Computed values

Compound & Symmetry & Case & Method & Remark & Result & observed \\
\hline
tetragonal Al$_{2}$GaScP$_{4}$(110) surface & P4/mmm & film 7.7 angstroms in thickness & WC & doubtful: it includes the strain energy of another functional's geometry & E$_{surf}$ 0.71 J m-2 & - \\
hexagonal TaSiC$_{2}$ & P6$_{3}$mc & In$_{\mathrm{Si}}$, 1 out of 8 & PET-OMat-S (machine-learned potential) & - & energy of substitution 1.90 eV & - \\
monoclinic Nb$_{4}$As$_{3}$P & Cm & - & PET-OMAD-S (machine-learned potential) & - & lowest q = 0 optical phonon frequency ν$_{opt}$ (minus sign if imaginary) 120.8 cm-1 & - \\
orthorhombic ZnHg$_{2}$Te$_{3}$(010) surface & Imm2 & film 13.3 angstroms in thickness & DFT-LDA & - & ionization potential 5.04 eV & - \\
monoclinic Ge$_{2}$Sb$_{2}$Te$_{5}$(010) surface & Cm & film 6.0 angstroms in thickness & optB88-vdW & - & E$_{vac}$ − E$_{CBM}$ 3.87 eV & - \\
orthorhombic HfO$_{2}$(100) surface & Pca2$_{1}$ & film 10.4 angstroms in thickness & HSE06@PBE & - & calculated E$_{gap}$ 5.92 eV & bulk HfO2 (phase not stated): band gap = 5.8 eV (approximate) \\
monoclinic W$_{2}$Se$_{3}$Te & Cm & neutral Te$_{\mathrm{W}}$ (site 2 of 3), 24 atoms per supercell, pure elements as reference & MACE-MPA-0 (machine-learned potential) & doubtful: it includes the strain energy of another functional's geometry & formation energy E$_{f}$ 3.31 eV & - \\
r-BN & R3m & nanosheet, N = 3 layers & PBE0@PBE & - & calculated E$_{gap}$ 6.26 eV & BN (R3m): optical gap = 6.15 eV (film, 1 layer, 4 K, deep-UV reflectance contrast) \\
monoclinic PbCdO$_{2}$ & P2$_{1}$/m & - & MACE-MPA-0 (machine-learned potential) & doubtful: it relaxed to a cell whose proportions differ from the given one's by over 8% & enthalpy of formation -1.07 eV atom⁻¹ & - \\
rhombohedral Nb$_{2}$LiNaO$_{6}$ & R3 & neutral Li$_{\mathrm{i}}$, 40 atoms per supercell, pure elements as reference & GGA-PBEsol & doubtful: it includes the strain energy of another functional's geometry & formation energy E$_{f}$ -0.95 eV & - \\
hexagonal CuCo(11$\bar{2}$0) surface & P$\bar{6}$m2 & film 8.6 angstroms in thickness & DFT-LDA & - & WF 4.63 eV & - \\
HfS$_{2}$ & - & neutral V$_{\mathrm{Hf}}$ in a sheet, supercell size: 36 atoms & DFT-LDA & doubtful: the moment doesn't fit the electron count, so bands are partly filled on this k-mesh & net magnetic moment of the simulation cell (spin only) 1.5 μ_B; maximum site-projected spin moment 0.138 μ_B & - \\
Mg2SnGeO6 & R3 & neutral Mg-on-Ge antisite, 40-atom cell, from the pure elements & GGA-PBEsol & doubtful & formation energy E$_{f}$ 2.79 eV & - \\
KHS & P21/m & (010) surface, 12.2 Å film & revPBE & - & calculated E$_{gap}$ 3.30 eV & - \\
trigonal Zn$_{2}$CdMgO$_{4}$ & P3m1 & - & SevenNet-l3i5 (machine-learned potential) & - & elastic tensor component C$_{44}$ 27.87 GPa; Poisson's ratio (Hill) 0.370; polycrystalline longitudinal elastic wave velocity v$_{l}$ 5.562 km/s; v$_{t}$ (polycrystal) 2.530 km/s; θ$_{D}$ from elastic constants 357.0 K & - \\
rhombohedral Pb$_{2}$STe & R$\bar{3}$m & As$_{\mathrm{Te}}$, dopant: As, 25% & revPBE & - & calculated widest gap in the density of states around E$_{F}$ 0.262 eV; calculated energy gap between occupied and unoccupied states 0.000 eV & - \\